First-principles data

triclinic CrTeBr (P-1); HISS; theoretical band gap: 0.97 eV
hexagonal NiO2 (P63mc), 2D sheet, 3-layer; HSE06+D3; theoretical smallest direct gap: 2.988 eV
orthorhombic InAl2P2Sb (Imm2); PET-OMat-S (machine-learned potential); shear modulus (Hill average): 29.21 GPa; Young's modulus (Hill average): 75.58 GPa; Poisson's ratio (Hill average): 0.294; Vickers hardness (empirical estimate): 4.411 GPa; longitudinal speed of sound in a polycrystal: 5.099 km/s; transverse speed of sound in a polycrystal: 2.756 km/s
Ta6Al7, (10-11) surface slab, ≈13 Å thick, Al → Ga substitution at the outermost Al sites; DFT-PBEsol; mean distance to the nearest neighbour: 2.628 Å; height between the outermost atoms: 12.72 Å; distance from a replaced site to the nearest atom of the rest of the film: 2.686 Å
orthorhombic La2Cu3AuAs4 (C222), As-site P (site 3 of 3), 1 in every 12 substituted; hybrid DFT (HSE06); substitution energy: -0.01 eV
rhombohedral NiAl6 (R-3), neutral antisite Ni on the Al sublattice, supercell of 63 atoms; DFT (r2SCAN); mean outward shift of the defect site's first shell of neighbours: -0.068 Å; largest shift of a host atom: 0.182 Å
trigonal TiCoGe (P31m); HISS; density of states within about 0.4 eV of the Fermi level: 0.270 states/eV per atom; spin polarisation near the Fermi level: 32.01 %; largest spin moment on one atom: 1.662 μB
orthorhombic CaBi2O4 (010) surface (Fdd2), film thickness 14.9 Å; MACE-MPA-0 (machine-learned potential); surface energy: 0.50 J/m²
BaSe3 (Cmcm), (001) surface, 14.6 Å film; DFT (LDA); theoretical band gap: 0.47 eV [measured: bulk BaSe3 (P-421m): band gap 1.6 eV (powder, optical absorption edge)]
TaTe2, V substituting for Ta in a sheet, 1 in 12; r2SCAN+D3(BJ)-ATM (remark: doubtful: the moment doesn't fit the electron count, so bands are partly filled on this k-mesh); net spin moment of the cell: 11.44 μB; largest spin moment on one atom: 1.930 μB
monoclinic Ag2ZnIn2S5 (Cm); optPBE-vdW (remark: doubtful: the gap is so narrow that the bands may be inverted); mean electron effective mass: 0.09 electron masses
monoclinic ordered Pb3SnSe3.5Te0.5 (Pm), Se-site Sb (site 4 of 7), 1 in every 14 substituted; PET-OMat-S (machine-learned potential); substitution energy: 1.47 eV
cubic MgZrIrCo (F-43m); r2SCAN-L; density of states within about 0.4 eV of the Fermi level: 0.410 states/eV per atom
rhombohedral Cu3Al4 (11-20) surface (R-3m), film thickness 7.0 Å; optB88-vdW; work function: 4.27 eV
monoclinic La3Cu2Al3 (P21/m); DFT (r2SCAN); density of states within about 0.4 eV of the Fermi level: 0.682 states/eV per atom
CeCoGeH, (100) surface slab, ≈10 Å thick, Ce → La substitution at the outermost Ce sites; DFT-PBEsol; work function: 3.16 eV
rhombohedral Zr6RuIn (R-3), neutral Ru monovacancy, supercell of 32 atoms; r2SCAN+D3(BJ); density of states within about 0.4 eV of the Fermi level: 0.952 states/eV per atom
orthorhombic-I ZrO2 (010) surface, film thickness 10.0 Å; HISS; theoretical band gap: 5.89 eV [measured: bulk ZrO2 (phase not stated): band gap 5.6 eV (nominal reported gap)]
Ga3PAs2, (010) surface slab, ~10 Å slab cut parallel to {10-10} of the hexagonal parent structure, with Bi occupying the outermost As sites; optB86b-vdW (remark: doubtful); work function: 3.67 eV
orthorhombic ordered W0.5Mo0.5Te2 (Cmm2), 2D sheet, 1-layer slab; hybrid DFT (HSE06); electron affinity: 3.62 eV
monoclinic Hf2TiC2 (001) surface (C2/m), film thickness 11.7 Å; PET-OMat-S (machine-learned potential); surface energy: 1.79 J/m²
monoclinic Pb4SnS2Se3 (Cm); hybrid DFT (HSE06); theoretical band gap: 0.56 eV
tetragonal Sr5Au4Ge (P4/mmm); rMS-RPBEl; density of states within about 0.4 eV of the Fermi level: 0.554 states/eV per atom
trigonal ordered ZnSe0.5Te0.5 (P3m1), Te-site S (site 3 of 4), 1 in every 12 substituted; DFT (LDA) (remark: doubtful: it includes the strain energy of another functional's geometry); substitution energy: -1.03 eV
YB6 (Pm-3m), Ga substituting for B, 1 in 24; DFT (r2SCAN); mean distance from the doped site to its 5 nearest neighbours: 2.003 Å; change in volume per atom: 6.331 %
orthorhombic ScHf2NiCu2Al3 (Amm2); MACE-MPA-0 (machine-learned potential); lowest optical phonon at the zone centre (negative if imaginary): 86.98 cm⁻¹
monoclinic In2AlP3 (Pm), neutral antisite P on the Al sublattice (site 2 of 2), 24-atom cell, μ_i = μ_i(pure element); hybrid DFT (HSE06) (remark: doubtful: it includes the strain energy of another functional's geometry); formation energy: 3.49 eV
tetragonal Ti5Se4 (I4/m), Ti-site W (7-fold site), 1 in every 15 substituted; DFT (r2SCAN); density of states within about 0.4 eV of the Fermi level: 0.643 states/eV per atom
tetragonal Ba4CuAgAu2O8 (I4/mmm); DFT (r2SCAN); density of states within about 0.4 eV of the Fermi level: 0.619 states/eV per atom; energy of mixing from Ba2CuAuO4 and Ba2AgAuO4 in the P4/mmm structure: -7.463 meV/atom
cubic LaCo2 (Fd-3m), Co-site Rh, doped with 6.25% rhodium; WC; density of states within about 0.4 eV of the Fermi level: 1.291 states/eV per atom; spin polarisation near the Fermi level: -39.92 %; net spin moment of the cell: 6.357 μB; largest spin moment on one atom: 0.536 μB
monoclinic ordered CdSiP1.5As0.5 (C2); hybrid DFT (HSE06); shear modulus (Hill average): 41.41 GPa; Young's modulus (Hill average): 106.0 GPa; Poisson's ratio (Hill average): 0.279; longitudinal speed of sound in a polycrystal: 5.631 km/s; transverse speed of sound in a polycrystal: 3.116 km/s; elastic Debye temperature: 369.8 K
orthorhombic RbNa2Bi (010) surface (Pmmn), film thickness 10.8 Å; HISS; theoretical band gap: 0.71 eV